When PdNi₃Si₄ [No. 6] is calculated with MACE-MPA-0 (machine-learned potential), the shear modulus (VRH average) is 69.70 GPa, the Young's modulus (Voigt–Reuss–Hill average) is 182.4 GPa, the Poisson's ratio (Hill) is 0.308, the longitudinal acoustic velocity (polycrystalline average) is 6.259 km s⁻¹, the transverse sound velocity vt of the polycrystalline aggregate is 3.294 km s⁻¹ and the elastic Debye temperature θD is 469.3 K. When rock-salt AgBr is calculated with MACE-MPA-0 (machine-learned potential), the volume per atom is 25 Å^3/atom. Measurements on it find a volume of 24.04 Å³/atom (diffraction). We ran DFT (PBEsol) on a nanosheet of Bi₂As₂Se₃TeS₂ (same cell size and shape as Bi₂Sb₂Se₃TeS₂) and found that its E_vac − E_CBM is 5.4 eV. We ran Stillinger-Weber (force field) on zinc-blende CdTe [F-43m] (-1% biaxial strain in the (110) plane) and found that its volume per atom is 34 Å^3/atom. Experiment gives unstrained CdTe (F-43m) a volume of 34.01 Å³/atom (diffraction).